Task: estimate the DFT (PBEsol) result for neutral O(i) in orthorhombic UH2O4 (space group #64) (56-atom cell, from the pure elements).
Answer: E_form 1.31 eV

Task: estimate the DFT (PBEsol) result for the trigonal TiNi2Si6 (10-10) surface (space group #164) (9.6 Å film).
Answer: E_surf 1.63 J m⁻²

Task: estimate the DFT-LDA result for Se(Te) in tetragonal TaSiTe (space group #129) (1 in 8).
Answer: average DOS within approximately ±0.4 eV of the Fermi level 0.431 states/eV per atom

Task: estimate the rMS-RPBEl result for the tetragonal Mg5Zr4 (110) surface (space group #139) (13.9 Å film).
Answer: calculated band gap Eg 0.00 eV

Q: What does PET-OMat-S (machine-learned potential) give for monoclinic InAl2As3 (space group #9)?
A: The softest optical mode frequency at q = 0 (negative if unstable) is 51.15 cm^-1.

Q: What does rVV10 give for As(Se) in trigonal Zr3Se2Te4 (space group #164) (1 in 8)?
A: The energy of substitution is 1.53 eV.

Q: What does r2SCAN meta-GGA give for Ag(Cu) (site 2 of 2) in tetragonal Cu3SbTe4 (space group #121) (1 in 12)?
A: The average DOS within approximately ±0.4 eV of the Fermi level is 0.367 states/eV per atom.

Q: What does DFT-LDA give for the (100) surface of HfZr2CN2 (space group I4/mmm) (9.7 Å film)?
A: The average DOS within approximately ±0.2 eV of the Fermi level is 0.373 states/eV per atom.

Task: estimate the HSE12s result for neutral Li(i) in monoclinic Li2MgRuO4 (space group #10) (32-atom cell).
Answer: calculated electronic gap between occupied and empty levels 1.847 eV, net μ_spin per cell 7 Bohr magnetons and largest local magnetic moment (spin contribution) 1.366 Bohr magnetons

Task: estimate the DFT (PBEsol) result for Ba4SSe3 (space group Pmmm).
Answer: total (electronic + ionic) dielectric constant 14.4

Q: What does r2SCAN meta-GGA give for I substituting for Se (site 1 of 3) in Rb2Sb2SSe3 (space group P1) (1 in 12)?
A: The net μ_spin per cell is 1 Bohr magnetons and the largest local magnetic moment (spin contribution) is 0.304 Bohr magnetons.

Task: estimate the rev-vdW-DF2+SOC result for a 2D form of rhombohedral CrCl3 (space group #148) (1 layer).
Answer: ionization potential 6.76 eV

Task: estimate the DD-RSH-CAM result for neutral Br(i) in tetragonal Rb2NaScBr6 (space group #87) (30-atom cell) (remark: doubtful).
Answer: calculated width of the largest electronic gap close to EF 3.205 eV

Q: What does BEEF-vdW give for P(As) (next to 4 Al) in trigonal GaAl3N2As2 (space group #156) (1 in 8)?
A: The average DOS within approximately ±0.4 eV of the Fermi level is 0.112 states/eV per atom.

Task: estimate the r2SCAN+SOC result for Al substituting for Ga in V2GaC (space group P63/mmc) (1 in 8).
Answer: energy of substitution 0.02 eV

When bulk Cr2N (P-31m) is measured, the band gap is 0 eV (metallic, no gap).
Q: What does DFT (PBEsol) give for the beta-Cr2N (10-10) surface (space group #162) (8.2 Å film)?
A: The calculated band gap Eg is 0.00 eV.

Task: estimate the r2SCAN+rVV10 result for orthorhombic Cr2Se2ClI (space group #25) (remark: doubtful).
Answer: conduction-band effective mass 0.61 m0

Experiment gives GeS0.25Se0.75 (alloy, Pnma) a band gap of 1.27 eV (nanostructure, diffuse reflectance).
Task: estimate the HSE06 hybrid DFT result for P(S) in monoclinic Ge4SSe3 (space group #4) (1 in 4).
Answer: calculated width of the largest electronic gap close to EF 1.062 eV and calculated electronic gap between occupied and empty levels 0.000 eV

Q: What does r2SCAN meta-GGA give for monoclinic PtPd6Au2 (space group #12)?
A: The minimum atomic pair distance r_min is 2.736 angstrom.

Q: What does vdW-DF2 give for the rhombohedral SrCrF6 (11-20) surface (space group #166) (10.7 Å film) (remark: doubtful: it includes the strain energy of another functional's geometry)?
A: The E_surf is 0.29 J m⁻².

Q: What does optPBE-vdW give for the rhombohedral ZnSiO3 (11-20) surface (space group #160) (7.8 Å film)?
A: The conduction band minimum below the vacuum level is 4.42 eV.

Q: What does DD-r2SCANH give for neutral Ge(Si) in monoclinic Al2GeSiO7 (space group #9) (44-atom cell)?
A: The calculated width of the largest electronic gap close to EF is 8.412 eV and the calculated electronic gap between occupied and empty levels is 8.412 eV.

Q: What does r2SCAN+D3(BJ) give for the rhombohedral InAl3P3Sb (11-20) surface (space group #160) (10.1 Å film)?
A: The conduction band minimum below the vacuum level is 4.37 eV.

Q: What does r2SCAN meta-GGA give for a neutral Sn vacancy in ZrRu2Sn (space group P4/mmm) (32-atom cell, from the pure elements) (remark: doubtful)?
A: The E_form is 3.87 eV.